Calculated properties

Crystal  Symmetry  System  expt.  Functional  Remark  Result
zinc-blende SiGe  -  -  -  GW (G0W0 from PBE)  -  theoretical Eg^dir 2.229 eV
3R-CaSi2  R-3m  -  CaSi2 (P-3m1): volume = 22.25 Å³/atom (diffraction)  optB88-vdW  -  average volume per atom 23 Å³/atom
MgSc  No. 166  -  -  DFT-LDA  -  theoretical Eg 0.0 eV
HfO2  I41/amd  on the lattice of TiO2  -  DFT (PBEsol)  doubtful  Δn (ne − no) -0.069
KSnSb  No. 186  -  -  DFT (PBEsol)  -  bulk modulus K 23 GPa
zinc-blende mercury telluride  -  -  volume = 33.70 Å³/atom (diffraction)  r2SCAN meta-GGA  -  average volume per atom 36 Å³/atom
LaB6  Pm-3m  -  volume = 10.26 Å³/atom (diffraction)  r2SCAN meta-GGA  -  average volume per atom 10 Å³/atom
AgAl4  No. 87  on the lattice of CuAl4  -  DFT (PBEsol)  -  phonon resistivity ρph perpendicular to c at T = 300 K 5.120 micro-ohm cm; phonon-limited electrical resistivity ρc at 300 K 4.279 micro-ohm cm; electron-phonon coupling constant λ 0.395; electron mean free path at 300 K 15.85 nm
tetragonal titanium hydride  -  -  TiH2 (Fm-3m): resistivity = 71 μΩ cm (polycrystal, 298 K, AC impedance at 10 Hz)  DFT (PBEsol)  -  intrinsic resistivity at 300 K 24 micro-ohm cm
Na3As-type lithium phosphide  -  -  -  r2SCAN meta-GGA  -  direction-averaged hole mass mh (harmonic mean) 0.672 m₀
NbMo  Pm-3m  -  -  DFT (PBEsol)  -  theoretical Eg 0.0 eV
YRu2P2  No. 139  -  -  PET-OMAD-S (machine-learned potential)  -  C44 103.7 GPa; Poisson's ratio (Voigt–Reuss–Hill average) 0.244; speed of sound (longitudinal, polycrystalline) 6.263 km/s; vt (polycrystal) 3.644 km/s; elastic-constant Debye temperature TD 485.6 K